| crystal | symmetry | system | experimental value | theory | result |
|---|---|---|---|---|---|
| Li4BaSe3 | Cmcm | - | - | MACE-MPA-0 (machine-learned potential) | G_VRH 22.13 GPa; Hill-averaged Young's modulus 54.68 GPa; Poisson's ratio from the Hill-averaged bulk and shear moduli 0.235; speed of sound (longitudinal, polycrystalline) 4.115 km/s; shear sound speed (polycrystalline) 2.422 km/s; Debye temperature from elastic constants 284.7 K |
| InV3N | Cmcm | - | - | MACE-MPA-0 (machine-learned potential) | G_VRH 47.15 GPa; Hill-averaged Young's modulus 128.6 GPa; Poisson's ratio from the Hill-averaged bulk and shear moduli 0.363; speed of sound (longitudinal, polycrystalline) 5.612 km/s; shear sound speed (polycrystalline) 2.599 km/s; Debye temperature from elastic constants 366.9 K |
| Co4As4Te3Se | R3 | - | - | MACE-MPA-0 (machine-learned potential) | G_VRH 71.37 GPa; Hill-averaged Young's modulus 176.7 GPa; elastic tensor component C11 201.0 GPa; elastic tensor component C12 57.50 GPa; elastic tensor component C13 73.80 GPa; elastic tensor component C33 199.7 GPa |
| AuSn2Bi | P4/mmm | - | - | PET-OMat-S (machine-learned potential) | G_VRH 11.27 GPa; Hill-averaged Young's modulus 31.66 GPa; total energy with respect to the P21/m structure 16.47 meV per atom; Poisson's ratio from the Hill-averaged bulk and shear moduli 0.405; speed of sound (longitudinal, polycrystalline) 2.619 km/s; shear sound speed (polycrystalline) 1.048 km/s |
| Co5Zr | Cmmm | - | - | EAM (force field) | G_VRH 56.11 GPa; Hill-averaged Young's modulus 151.7 GPa; total energy with respect to the F-43m structure -12.81 meV per atom; Poisson's ratio from the Hill-averaged bulk and shear moduli 0.352; speed of sound (longitudinal, polycrystalline) 5.381 km/s; shear sound speed (polycrystalline) 2.570 km/s |
| In2Pd4Ti3ZrSb2 | C2 | - | - | PET-OMat-S (machine-learned potential) | G_VRH 49.41 GPa; Hill-averaged Young's modulus 129.7 GPa; Poisson's ratio from the Hill-averaged bulk and shear moduli 0.313; speed of sound (longitudinal, polycrystalline) 4.858 km/s; shear sound speed (polycrystalline) 2.536 km/s; Debye temperature from elastic constants 309.1 K |
| GaYN2 | P3m1 | - | - | r2SCAN | G_VRH 40.93 GPa; Hill-averaged Young's modulus 111.5 GPa; elastic tensor component C11 200.0 GPa; elastic tensor component C12 87.28 GPa; elastic tensor component C13 103.5 GPa |
| In2Al5P3As4 | R3m | - | - | PET-OMat-S (machine-learned potential) | G_VRH 36.69 GPa; Hill-averaged Young's modulus 92.81 GPa; elastic tensor component C11 120.4 GPa; elastic tensor component C12 41.25 GPa; elastic tensor component C13 33.88 GPa; elastic tensor component C33 132.8 GPa |
| CsClF | I4/mmm | - | - | SevenNet-0 (machine-learned potential) | G_VRH 4.11 GPa; Hill-averaged Young's modulus 11.24 GPa; elastic tensor component C11 20.23 GPa; elastic tensor component C12 10.40 GPa; elastic tensor component C13 8.82 GPa; elastic tensor component C33 32.46 GPa |
| Hg2CdMgSe4 | Pmm2 | - | - | PET-OMAD-S (machine-learned potential) | G_VRH 13.95 GPa; Hill-averaged Young's modulus 38.25 GPa; Poisson's ratio from the Hill-averaged bulk and shear moduli 0.370; speed of sound (longitudinal, polycrystalline) 3.269 km/s; shear sound speed (polycrystalline) 1.483 km/s; Debye temperature from elastic constants 164.1 K |
| MgZrTe2 | P63/mmc | - | - | r2SCAN | G_VRH 37.68 GPa; Hill-averaged Young's modulus 95.59 GPa; elastic tensor component C11 105.4 GPa; elastic tensor component C12 40.16 GPa; elastic tensor component C13 52.46 GPa |
| IrTaO4 | P2/c | - | - | SevenNet-l3i5 (machine-learned potential) | G_VRH 66.24 GPa; Hill-averaged Young's modulus 182.4 GPa; Poisson's ratio from the Hill-averaged bulk and shear moduli 0.377; speed of sound (longitudinal, polycrystalline) 5.627 km/s; shear sound speed (polycrystalline) 2.503 km/s; Debye temperature from elastic constants 373.1 K |
| orthorhombic CrI2 | - | - | ordered moment = 2.95 μB (for Cr, 8 K, time-of-flight neutron powder diffraction) | HSE06+D3 | G_VRH 7.06 GPa; Hill-averaged Young's modulus 17.74 GPa; maximum site-projected spin moment 3.788 μB; Poisson's ratio from the Hill-averaged bulk and shear moduli 0.257 |
| ordered Cd0.25Hg0.75Te | R3m | - | - | vdW-DF2 | G_VRH 9.28 GPa; Hill-averaged Young's modulus 24.95 GPa; elastic tensor component C11 42.36 GPa; elastic tensor component C12 20.63 GPa; elastic tensor component C13 17.45 GPa; elastic tensor component C33 44.90 GPa |
| AlGa4InN6 | P3 | - | - | GFN1-xTB (tight binding) | G_VRH 45.96 GPa; Hill-averaged Young's modulus 118.8 GPa; elastic tensor component C11 162.0 GPa; elastic tensor component C12 66.68 GPa; elastic tensor component C13 53.23 GPa; elastic tensor component C33 189.2 GPa |
| KLaSeTe | R3m | cell parameters taken from LaTlSeTe | - | r2SCAN | G_VRH 19.05 GPa; Hill-averaged Young's modulus 47.67 GPa; elastic tensor component C11 64.39 GPa; elastic tensor component C12 19.46 GPa; elastic tensor component C13 19.60 GPa |
| B5N4P | Imm2 | - | - | PET-MAD-S 1.6 (machine-learned potential) | G_VRH 285.4 GPa; Hill-averaged Young's modulus 651.5 GPa; Poisson's ratio from the Hill-averaged bulk and shear moduli 0.141; empirical Vickers hardness estimate 43.09 GPa; speed of sound (longitudinal, polycrystalline) 14.20 km/s; shear sound speed (polycrystalline) 9.179 km/s |
| Ge6SSeTe4 | P-3m1 | - | - | MACE-MPA-0 (machine-learned potential) | G_VRH 31.94 GPa; Hill-averaged Young's modulus 79.90 GPa; elastic tensor component C11 94.59 GPa; elastic tensor component C12 27.47 GPa; elastic tensor component C13 40.87 GPa; elastic tensor component C33 73.92 GPa |
| SnSc2Se | Cmcm | - | - | PET-MAD-S 1.6 (machine-learned potential) | G_VRH 36.28 GPa; Hill-averaged Young's modulus 93.11 GPa; Poisson's ratio from the Hill-averaged bulk and shear moduli 0.283; speed of sound (longitudinal, polycrystalline) 4.740 km/s; shear sound speed (polycrystalline) 2.606 km/s; Debye temperature from elastic constants 307.0 K |
| WTa3C3 | R3m | - | - | MACE-MPA-0 (machine-learned potential) | G_VRH 56.56 GPa; Hill-averaged Young's modulus 159.6 GPa; elastic tensor component C11 508.5 GPa; elastic tensor component C12 207.7 GPa; elastic tensor component C13 206.2 GPa; elastic tensor component C33 425.4 GPa |
| Al3In2AsSb4 | R3m | - | - | r2SCAN | G_VRH 29.27 GPa; Hill-averaged Young's modulus 74.19 GPa; elastic tensor component C11 97.35 GPa; elastic tensor component C12 33.36 GPa; elastic tensor component C13 27.99 GPa |
| ordered Mg0.5Cd0.5O | P4/mmm | - | - | r2SCAN | G_VRH 75.92 GPa; Hill-averaged Young's modulus 195.9 GPa; elastic tensor component C11 263.2 GPa; elastic tensor component C12 96.96 GPa; elastic tensor component C13 108.2 GPa |
| Co3Cu2 | R-3m | - | - | MACE-MPA-0 (machine-learned potential) | G_VRH 72.72 GPa; Hill-averaged Young's modulus 190.1 GPa; elastic tensor component C11 291.1 GPa; elastic tensor component C12 117.8 GPa; elastic tensor component C13 85.87 GPa; elastic tensor component C33 313.4 GPa |
| InRu4Zr5 | P4/mmm | - | - | r2SCAN | G_VRH 68.83 GPa; Hill-averaged Young's modulus 179.9 GPa; elastic tensor component C11 311.2 GPa; elastic tensor component C12 75.06 GPa; elastic tensor component C13 119.1 GPa; elastic tensor component C33 178.7 GPa |
| SnBePSb | Cc | - | - | PBEsol | G_VRH 39.45 GPa; Hill-averaged Young's modulus 98.03 GPa; Poisson's ratio from the Hill-averaged bulk and shear moduli 0.242; speed of sound (longitudinal, polycrystalline) 4.804 km/s; shear sound speed (polycrystalline) 2.801 km/s; Debye temperature from elastic constants 324.6 K |
| Ga12AuPtSr2 | I4/mmm | cell parameters taken from Sr2PtAuAl12 | - | PET-OMAD-S (machine-learned potential) | G_VRH 19.83 GPa; Hill-averaged Young's modulus 53.19 GPa; elastic tensor component C11 80.70 GPa; elastic tensor component C12 38.35 GPa; elastic tensor component C13 47.71 GPa; elastic tensor component C33 74.09 GPa |
| Ba5Sb2OSe | P4/mmm | - | - | MACE-MPA-0 (machine-learned potential) | G_VRH 18.69 GPa; Hill-averaged Young's modulus 47.00 GPa; elastic tensor component C11 61.53 GPa; elastic tensor component C12 16.82 GPa; elastic tensor component C13 17.47 GPa; elastic tensor component C33 63.92 GPa |
| BiSc3N | Pm-3m | - | - | PET-OMat-S (machine-learned potential) | G_VRH 36.15 GPa; Hill-averaged Young's modulus 95.89 GPa; elastic tensor component C11 134.2 GPa; elastic tensor component C12 70.88 GPa; elastic tensor component C44 39.47 GPa; Poisson's ratio from the Hill-averaged bulk and shear moduli 0.326 |
| Sn2InAuCu | P3m1 | - | - | PET-OMat-S (machine-learned potential) | G_VRH 6.26 GPa; Hill-averaged Young's modulus 17.97 GPa; elastic tensor component C11 52.07 GPa; elastic tensor component C12 41.10 GPa; elastic tensor component C13 42.51 GPa; elastic tensor component C33 52.31 GPa |
| PdPtCaGe2 | I-4m2 | cell parameters taken from CaCoPdGe2 | - | PET-OMat-S (machine-learned potential) | G_VRH 19.53 GPa; Hill-averaged Young's modulus 55.66 GPa; elastic tensor component C11 148.2 GPa; elastic tensor component C12 91.93 GPa; elastic tensor component C13 121.2 GPa; elastic tensor component C33 179.7 GPa |
| AlAgGeS4 | C2 | - | - | PET-MAD-S 1.6 (machine-learned potential) | G_VRH 17.52 GPa; Hill-averaged Young's modulus 45.72 GPa; highest zone-center phonon frequency of the computed cell 461.6 1/cm; relative energy E_rel (reference: I-4 ordering) 54.45 meV per atom; Poisson's ratio from the Hill-averaged bulk and shear moduli 0.305; speed of sound (longitudinal, polycrystalline) 4.219 km/s |
| Bi2LaO4I | P4/mmm | - | - | MACE-MPA-0 (machine-learned potential) | G_VRH 26.21 GPa; Hill-averaged Young's modulus 69.46 GPa; elastic tensor component C11 141.2 GPa; elastic tensor component C12 74.47 GPa; elastic tensor component C13 33.44 GPa; elastic tensor component C33 77.06 GPa |